Q: What does PBEsol give for Zn$_2$MgS$_3$ in Cmc2$_1$?
A: The calculated E$_g$ is 2.57 eV.

Task: estimate the PBEsol result for ScCa$_2$O$_3$ in Immm.
Answer: calculated E$_g$ 0.00 eV

Task: estimate the HSEsol result for a slab model of the (110) surface of Fe$_4$Ge (≈9 Å thick, Fe → Os substitution at the outermost Fe sites).
Answer: calculated E$_g$ 0.00 eV

Task: estimate the r2SCAN result for a (110)-oriented IrMnCrSi surface in F-43m (6.2-Å-thick slab).
Answer: calculated E$_g$ 0.00 eV

Q: What does r2SCAN give for the (100) surface of BaAuNiSn2 in P4/nmm (4.7 Å film)?
A: The calculated E$_g$ is 0.00 eV.

Q: What does PBEsol give for the (11-20) surface of chromium gallium carbide (Cr$_2$GaC) in R3m (4.2-Å-thick slab)?
A: The calculated E$_g$ is 0.00 eV.
In experiments on bulk Cr2GaC (Cr2AlC type, P63/mmc), the band gap is 0 eV (a metal, no gap).

Q: What does HSE06 give for the (11-20) surface of In2Al3P5 in R3m (4.0 Å film)?
A: The calculated E$_g$ is 2.76 eV.

Task: estimate the PBEsol result for a (100)-oriented ScSrSb surface in P4/nmm (9.0-Å-thick slab).
Answer: calculated E$_g$ 0.00 eV

Task: estimate the TASK result for a two-dimensional structure of germanium phosphide (GeP) in P-3m1 (N = 3 layers) (remark: doubtful: the gap is so narrow that the bands may be crossed or inverted).
Answer: calculated E$_g$ 0.12 eV
Experimentally, bulk GeP (C2/m) has a band gap of 0.9 eV.

Task: estimate the HSE06 result for a (100)-oriented InSrP surface in P4/nmm (6.4-Å-thick slab).
Answer: calculated E$_g$ 0.00 eV

Q: What does HSE06 give for a (10-11)-oriented Rh$_6$Nb$_7$ surface in R-3m (4.4-Å-thick slab)?
A: The calculated E$_g$ is 0.00 eV.

Q: What does BEEF-vdW give for AlIn$_2$Zr$_3$ in P4/mmm?
A: The calculated E$_g$ is 0.00 eV.

Task: estimate the GW (G0W0@HSE06) result for Ag2CuTaTe4 in P-42m.
Answer: calculated E$_g$ 2.02 eV

Q: What does vdW-DF2 give for the (110) surface of Ta8Zn in I4/mmm (13.6 Å film)?
A: The calculated E$_g$ is 0.00 eV.

Task: estimate the PBEsol+SOC result for a (110)-oriented InCu$_2$Nd surface in Fm-3m (4.7-Å-thick slab).
Answer: calculated E$_g$ 0.00 eV

Task: estimate the HSE06 result for a slab model of the (110) surface of lithium chloride (LiCl) (≈12 Å thick, Li → Ag substitution at the outermost Li sites).
Answer: calculated E$_g$ 3.32 eV

Task: estimate the HSE06 result for FrLiMgTe2 in I-4m2.
Answer: calculated E$_g$ 3.08 eV

Task: estimate the HSEsol result for a slab model of the (001) surface of SnHfO$_4$ (ca. 10 Å thick, in the ordered crystal's own setting, outermost O sites occupied by S).
Answer: calculated E$_g$ 1.84 eV

Q: What does HSE06 give for the (10-11) surface of Na2ThAs2 in P-3m1 (17.2 Å film)?
A: The calculated E$_g$ is 0.62 eV.

Q: What does HSE06 give for a (11-20)-oriented ordered GaP$_{0.4}$Sb$_{0.6}$ surface in R3m (4.1-Å-thick slab)?
A: The calculated E$_g$ is 1.98 eV.
As measured, GaP0.4Sb0.6 (alloy, zinc blende, F-43m) has a band gap of 1.04 eV (film, 300 K, spectroscopic ellipsometry).

Q: What does r2SCAN give for the (100) surface of BaScSi in P4/nmm (9.5 Å film)?
A: The calculated E$_g$ is 0.00 eV.

Q: What does HSE06 give for the (10-10) surface of La3ZnIn2 in P-3m1 (9.4 Å film)?
A: The calculated E$_g$ is 0.00 eV.

Q: What does r2SCAN give for a (100)-oriented MoYO$_3$ surface in Pnma (8.8-Å-thick slab) (remark: not the ground state)?
A: The calculated E$_g$ is 0.43 eV.

Q: What does HSE06 give for a (010)-oriented AlIn$_2$NP$_2$ surface in Imm2 (7.9-Å-thick slab)?
A: The calculated E$_g$ is 0.85 eV.